First-principles data

Task: estimate the PET-OMat-S (machine-learned potential) result for ordered In0.25Al0.75As0.875Sb0.125 (P3m1).
Answer: shear modulus (VRH average) 31.34 GPa, Hill-averaged Young's modulus 79.50 GPa, single-crystal elastic constant C11 98.32 GPa, single-crystal elastic constant C12 36.04 GPa, single-crystal elastic constant C13 31.77 GPa and single-crystal elastic constant C33 120.2 GPa

Q: What does MACE-MPA-0 (machine-learned potential) give for Ca7Sb3O2 (I4/mmm)?
A: The shear modulus (VRH average) is 28.62 GPa, the Hill-averaged Young's modulus is 69.01 GPa, the single-crystal elastic constant C11 is 80.89 GPa, the single-crystal elastic constant C12 is 24.26 GPa, the single-crystal elastic constant C13 is 21.22 GPa and the single-crystal elastic constant C33 is 60.46 GPa.

Q: What does MACE-MPA-0 (machine-learned potential) give for CoAg5 (P4/mmm)?
A: The shear modulus (VRH average) is 31.29 GPa, the Hill-averaged Young's modulus is 84.36 GPa, the single-crystal elastic constant C11 is 157.9 GPa, the single-crystal elastic constant C12 is 46.62 GPa, the single-crystal elastic constant C13 is 79.48 GPa and the single-crystal elastic constant C33 is 108.1 GPa.

Q: What does PET-OMat-S (machine-learned potential) give for AgCuNiSn (Pmmm)?
A: The shear modulus (VRH average) is 34.34 GPa, the Hill-averaged Young's modulus is 93.52 GPa, the Poisson's ratio (Voigt–Reuss–Hill average) is 0.362, the longitudinal wave speed cL in a polycrystal is 4.102 km/s, the polycrystalline shear wave velocity is 1.909 km/s and the Debye temperature ΘD from the average sound velocity is 257.4 K.

Task: estimate the r²SCAN result for CoLi7 (Fm-3m) (remark: not the ground state; doubtful).
Answer: shear modulus (VRH average) 10.47 GPa, Hill-averaged Young's modulus 26.32 GPa, single-crystal elastic constant C11 24.25 GPa, single-crystal elastic constant C12 14.96 GPa, single-crystal elastic constant C44 17.88 GPa and Poisson's ratio (Voigt–Reuss–Hill average) 0.257

Task: estimate the r2SCAN+D3(BJ) result for HfZr2S6 (P-31m).
Answer: shear modulus (VRH average) 26.64 GPa, Hill-averaged Young's modulus 65.04 GPa, single-crystal elastic constant C11 147.2 GPa, single-crystal elastic constant C12 28.86 GPa and single-crystal elastic constant C13 8.56 GPa

Task: estimate the PBEsol result for NaGaP (C2/m).
Answer: shear modulus (VRH average) 19.33 GPa, Hill-averaged Young's modulus 50.25 GPa, Poisson's ratio (Voigt–Reuss–Hill average) 0.300, longitudinal wave speed cL in a polycrystal 4.568 km/s and polycrystalline shear wave velocity 2.443 km/s

Q: What does PBEsol give for Cd2Pt6Si (C2/m)?
A: The shear modulus (VRH average) is 49.16 GPa, the Hill-averaged Young's modulus is 135.7 GPa, the Poisson's ratio (Voigt–Reuss–Hill average) is 0.380, the longitudinal wave speed cL in a polycrystal is 4.000 km/s, the polycrystalline shear wave velocity is 1.761 km/s and the Debye temperature ΘD from the average sound velocity is 232.2 K.

Task: estimate the PBEsol result for wurtzite ZnS (P63mc).
Answer: shear modulus (VRH average) 34.01 GPa, Hill-averaged Young's modulus 89.22 GPa, single-crystal elastic constant C11 126.6 GPa, single-crystal elastic constant C12 60.07 GPa and single-crystal elastic constant C13 46.67 GPa
As measured, it has a shear modulus of 33.3 GPa (single crystal), a Young's modulus of 87.3 GPa (single crystal), a C11 of 122 GPa (single crystal, ultrasonic), a C12 of 60 GPa (wurtzite (2H), single crystal, 298 K) and a C13 of 45 GPa (single crystal, ultrasonic).

Q: What does PET-OMAD-S (machine-learned potential) give for K2N2Cl (C2/m)?
A: The shear modulus (VRH average) is 11.08 GPa, the Hill-averaged Young's modulus is 27.50 GPa, the Poisson's ratio (Voigt–Reuss–Hill average) is 0.240, the longitudinal wave speed cL in a polycrystal is 4.008 km/s, the polycrystalline shear wave velocity is 2.343 km/s and the Debye temperature ΘD from the average sound velocity is 270.8 K.

Task: estimate the PET-OMAD-S (machine-learned potential) result for CdBe4S3Te2 (Imm2).
Answer: shear modulus (VRH average) 35.30 GPa, Hill-averaged Young's modulus 90.57 GPa, Poisson's ratio (Voigt–Reuss–Hill average) 0.283, longitudinal wave speed cL in a polycrystal 5.172 km/s, polycrystalline shear wave velocity 2.845 km/s and Debye temperature ΘD from the average sound velocity 353.6 K

Task: estimate the PET-OMat-S (machine-learned potential) result for CoTaMo4 (Cmmm).
Answer: shear modulus (VRH average) 81.33 GPa, Hill-averaged Young's modulus 216.4 GPa, Poisson's ratio (Voigt–Reuss–Hill average) 0.331, longitudinal wave speed cL in a polycrystal 5.370 km/s, polycrystalline shear wave velocity 2.701 km/s and Debye temperature ΘD from the average sound velocity 361.8 K